First-principles data

Crystal  Symmetry  Case  Theory  Volume [Å³ per atom]  measured
rhombohedral Ag2 Al4 Ni1  R3̄m  -  DFT (r2SCAN)  15.8  -
MgY2SnO6  P-6m2  -  SG4  13.3  -
orthorhombic Ta3 Ti2 W3  Immm  -1.6% uniaxial strain along [001]  HISS  16.7  -
cubic F6 K1 N1 Rb2  Fm3̄m  -  SCAN+rVV10  15.4  -
monoclinic Ca5 P8  C2/m  -  DFT (r2SCAN)  22.5  -
monoclinic Ag4 S2 Si1 Sn1 Te4  Cm  -  DFT (PBEsol)  27.3  -
tetragonal Co1 Fe1 Ga1  I4mm  -  WC  11.7  -
tetragonal Cu2 Ge1 Mg1 Se4  I4̄  -  hybrid DFT (HSE06)  22.9  -
triclinic Mg2 O3 Se2 Zn3  P1  -  MACE-MPA-0 (machine-learned potential)  16.3  -
cubic Bi1 O6 Pb2 Sc1  Fm3̄m  -  DFT (PBEsol)  14.1  -
monoclinic Ga2 In1 Te4  Pm  -  r²SCAN+D3(BJ)  29.8  -
Mo5Ru3Ni2  Cm  at 7.5 GPa  r²SCAN+rVV10  13.5  -
monoclinic S2 Se1 Te1 Zn4  Pm  -  DFT (PBEsol)  22.1  -
tetragonal Mo1 Pd8  I4/mmm  +1.5% biaxial strain in the (001) plane  MACE-MPA-0 (machine-learned potential)  15.5  -
V3Al  Pm-3n  -  SevenNet-l3i5 (machine-learned potential)  13.9  -
monoclinic Ag2 Cd1 S1 Se3 Sn1  Cm  -  PET-OMAD-S (machine-learned potential)  26.3  -
hexagonal xenon  P6₃/mmc  -  rVV10  54.2  -
chalcopyrite cadmium tin arsenide  -  -  DFT (PBEsol)  28.0  -
orthorhombic ordered Ir₂Si₀.₅Ge₀.₅  Pmn2₁  -  hybrid DFT (HSE06)  13.7  -
tetragonal Al4 Cu1 Ir3  I4/mmm  I4/mmm order with 50% unlike pairs  SevenNet-0 (machine-learned potential)  13.7  -
tetragonal Fe1 Pd1 Sb2 Ti2  I4̄2d  at 5 GPa  PET-OMAD-S (machine-learned potential)  17.3  -
rhombohedral Al2 C2 Mo5 N1  R3̄m  -  DFT (r2SCAN)  12.7  -
NaAgF2  Pmma  -  SevenNet-0 (machine-learned potential)  14.8  -
C40H60N2O6  P-1  at 4 GPa  PET-OMAD-S+D3(BJ) (machine-learned potential)  6.5  C40H60N2O6 (P-1) at ambient pressure: volume = 8.25 Å³/atom (120 K, diffraction)